Computed values

With GAM, we obtain for GaMo3C2 (P6_3/mmc) (on the lattice of Cr3GaC2) a calculated band gap of 0.00 eV.
With LDA, we obtain for TiZrN2 (C2/m) a mean density of states in a window of roughly ±0.4 eV centred on EF of 0.394 states/eV per atom.
With SOGGA, we obtain for AlCdZr2 (P4/mmm) a heat of formation of -0.34 eV atom⁻¹.
Calculations on V2Zn3O8 (R-3m) (+2% biaxial strain in the (0001) plane) with MACE-MPA-0 (machine-learned potential) yield a strain energy of 5.017 meV/atom and a mean in-plane stress σ∥ (positive = tensile) of 3.356 GPa.
With r²SCAN, we obtain for Tl4SrBaTe4 (P2/m) a directionally averaged hole effective mass (harmonic mean) of 0.304 m0.
Calculations on Zr2Hf2S7Se (P3m1) with r²SCAN+D3(BJ) yield a unit-cell parameter a of 3.659 Å, a cell parameter along the c axis of 23.58 Å, a density of 5.120 g cm⁻³ and an average nearest-neighbor distance ⟨dNN⟩ of 2.559 Å.
With r²SCAN, we obtain for PbAl2MgO6 (R3) a density of 6.338 g cm⁻³, an average nearest-neighbor distance ⟨dNN⟩ of 1.921 Å, a unit-cell parameter a of 5.091 Å, a cell parameter along the c axis of 13.36 Å and a mean bond length between the Pb site and its 6 nearest neighbours of 2.192 Å.
Calculations on AlSe2 (P1) with PBEsol+D3(BJ) (remark: doubtful: it includes the strain energy of another functional's geometry) yield a heat of formation of -0.52 eV atom⁻¹.
Calculations on BiZnCaSb (I4/mmm) with PET-OMat-S (machine-learned potential) yield a cell volume per atom of 27.0 Å3/atom.
With HSE, we obtain for PbMn4Sr2Si3 (Amm2) a magnetic moment of 1.49 Bohr magnetons per atom.
With r²SCAN, we obtain for LaGa6Al (P4/mmm) (+1% uniaxial strain along [110]) a mean transverse normal strain of -0.599 %.
With HSE, we obtain for BiInSe2 (R3m) (+1.5% uniaxial strain along [1-100], other dimensions held) an electron effective mass of 0.27 m0.
Calculations on Al10GaInN10As2 (P1) (+1% uniaxial strain along [100]) with r²SCAN yield a unit-cell parameter a of 6.240 Å, a unit-cell edge length b of 6.580 Å, a cell parameter along the c axis of 8.578 Å, a density of 4.108 g cm⁻³, an average nearest-neighbor distance ⟨dNN⟩ of 1.939 Å and a smallest first-neighbour distance of indium of 2.184 Å.
Calculations on HfSe3 (P2_1/m) (-3% biaxial strain in the (001) plane) with rev-vdW-DF2 yield a R(589 nm) of 34.93 %, an index of refraction at 589 nm of 2.613, a k at 589 nm of 1.735, an index of refraction at 193 nm of 1.781 and a k at 193 nm of 2.198.
With GGA-PBEsol, we obtain for BiLi9Sb2 (Immm) (+0.75% biaxial strain in the (001) plane) a directionally averaged hole effective mass (harmonic mean) of 0.259 m0, a strain energy of 0.537 meV/atom and a mean in-plane stress σ∥ (positive = tensile) of 0.645 GPa.
With rMS-RPBEl, we obtain for MnSrBa2O6 (Fm-3m) (remark: doubtful: it includes the strain energy of another functional's geometry) a heat of formation of -2.01 eV atom⁻¹.
With PET-OMAD-S (machine-learned potential), we obtain for Al2Mg6Sr (P4/mmm) (+1.5% biaxial strain in the (001) plane) a strain energy of 0.805 meV/atom and a mean in-plane stress σ∥ (positive = tensile) of 0.339 GPa.
Measurements on CO2 (Pa-3) find a volume of 14.82 Å³/atom (150 K, diffraction). Calculations on CO2 (P4_2/mnm) with r²SCAN+D3(BJ) (remark: doubtful: two programs disagree under rVV10) yield a cell volume per atom of 14.0 Å3/atom.
Calculations on Zn3Ru2Y (P6/mmm) with PET-OMat-S (machine-learned potential) yield a Hill-averaged shear modulus GH of 40.58 GPa, a Hill Young's modulus EH of 109.4 GPa, a C11 of 149.8 GPa, a C12 of 102.5 GPa, a C13 of 90.06 GPa and a C33 of 231.7 GPa.
With evGW0@r²SCAN, we obtain for AuCl3 (P21/c) (+2.25% biaxial strain in the (001) plane) a strong-absorption onset (α = 10 μm⁻¹) of 3.969 eV, a R(589 nm) of 12.27 %, an index of refraction at 589 nm of 2.078, a k at 589 nm of 0.000, an index of refraction at 193 nm of 2.353 and a k at 193 nm of 1.488.
Calculations on CoWSb2 (P63/mmc) with GGA-PBEsol yield a frequency of the lowest Γ-point optical mode (negative values denote imaginary frequencies) of 86.40 cm^-1.
Calculations on Co3AsO8 (R-3m) (at 10 GPa) with PBEsol+DMFT yield a largest persistent d-electron local moment in the paramagnet of 0.609 μB, a largest instantaneous d-shell magnetic moment of 1.407 μB and a quasiparticle mass enhancement of 2.130.
Calculations on HfPdNiAl (F-43m) (on the lattice of HfPdAuAl) with GGA-PBEsol yield a magnetic moment of 0.00 Bohr magnetons per atom.
Calculations on Mg5HgSe4Te2 (P3m1) with PBEsol+D3 yield a directionally averaged hole effective mass (harmonic mean) of 0.402 m0.
Calculations on AlSc4AgSe8 (P-42m) (+1.2% uniaxial strain along [100]) with HSE yield a cell volume per atom of 29.5 Å3/atom.
With DD-RSH-CAM, we obtain for H8NC3Cl (P2_1/c) a calculated band gap of 9.34 eV.
Calculations on InFe2Y2 (Cmmm) (-0.8% biaxial strain in the (010) plane) with GGA-PBEsol yield a cell volume per atom of 19.9 Å3/atom.
Calculations on Zn4Mg3Se7 (R3m) with PET-MAD-S 1.6 (machine-learned potential) yield a K0 of 54 GPa.
Calculations on Sn2Cu3Co3 (Pmmm) (+2% uniaxial strain along [010], other dimensions held) with GGA-PBEsol yield a magnetic moment of 0.21 Bohr magnetons per atom.
Calculations on Zn2Pt3Fe (P4/mmm) with HSE yield a frequency of the lowest Γ-point optical mode (negative values denote imaginary frequencies) of 77.78 cm^-1.
With r²SCAN, we obtain for InHg2AgSc4 (R-3m) (on the lattice of Sc4AgZn2In) a mean density of states in a window of roughly ±0.2 eV centred on EF of 0.836 states/eV per atom.
Calculations on LuLaP2 (Imma) with GGA-PBEsol yield a cell volume per atom of 23.5 Å3/atom.